| formula | symmetry | case | measured | functional | remark | result |
|---|---|---|---|---|---|---|
| scheelite LiGdF4 | - | - | - | HSE06+D3 | - | formation energy -3.9 eV per atom |
| H4B2O4 | P2_1/c, monoclinic | - | volume 8.98 Å³/atom (273 K, diffraction) | rev-vdW-DF2 | - | volume 9 Å³ per atom |
| forsterite (Mg2SiO4) | Pnma | on the r2SCAN structure | band gap 8.8 eV (forsterite, 298 K, approximate value) | r2SCAN's gap plus its shift to 300 K, by r2SCAN's harmonic phonons, and in part a learned potential's expansion of a structure that it relaxed and DFT didn't | - | calculated band gap 4.8 eV |
| Tl6SI4 | P4/mnc | - | volume 36.69 Å³/atom (293 K, diffraction) | PBE+D3 | - | volume 37 Å³ per atom |
| ZrB12 | Fm-3m, cubic | - | bulk modulus 234 GPa (from elastic constants measured at low temperature) | BEEF-vdW | - | bulk modulus 233 GPa |
| magnesite (MgCO3) | R-3c | - | volume 9.32 Å³/atom (diffraction) | SCAN | - | volume 9 Å³ per atom |
| alpha-GaAsO4 | - | - | C11 59.3 GPa (by Brillouin spectroscopy, on a single crystal), C12 21.1 GPa (single crystal, Brillouin spectroscopy) | r2SCANh | - | isotropic shear modulus 23.5 GPa; isotropic Young's modulus 58.3 GPa; isotropic Poisson's ratio 0.241; elastic constant C11 55.4 GPa; elastic constant C12 21.9 GPa; elastic constant C13 23.6 GPa |
| hexagonal MgB2 | - | - | formation enthalpy -55.66 kJ/mol (calorimetry) | MACE-MPA-0 (a learned potential that was trained on PBE), at its own relaxed structure and not DFT's | - | formation energy -0.1 eV per atom |
| KNb3O8 | Cmcm | - | - | HSE06 | without LO-TO splitting | highest zone-center phonon frequency 1022 cm⁻¹ |
| FeB-type YPt | - | - | - | r2SCAN+D3 | - | volume 22 Å³ per atom |
| Rb(H2SeO3)(HSeO3) | P2_12_12_1, orthorhombic | on the r2SCAN structure | optical gap 4.84 eV (single crystal, 293 K, optical absorption edge) | G0W0@PBE | - | calculated least direct gap 6.97 eV |
| mullite-type BiMn2O5 | - | - | - | revPBE | - | isotropic shear modulus 63.2 GPa; isotropic Young's modulus 161 GPa; isotropic Poisson's ratio 0.270; elastic constant C11 131 GPa; elastic constant C12 87.8 GPa; elastic constant C13 60.4 GPa |
| B1 AgCl | - | - | bulk modulus 46.3 GPa (230 K, derived from single-crystal elastic constants) | HSEsol | - | bulk modulus 53 GPa |
| ilmenite CoTiO3 | - | - | highest zone-centre phonon 693 cm⁻¹ (ilmenite, single crystal, 300 K, polarized Raman scattering) | PBE0 | without LO-TO splitting | highest zone-center phonon frequency 715 cm⁻¹ |
| CeSi | Pnma, orthorhombic | - | - | r2SCAN+D3 | - | formation energy -0.7 eV per atom |
| melilite-type Ca2ZnSi2O7 | - | - | static permittivity 11 (polycrystal, microwave measurement) | LDA | - | static dielectric constant 11 |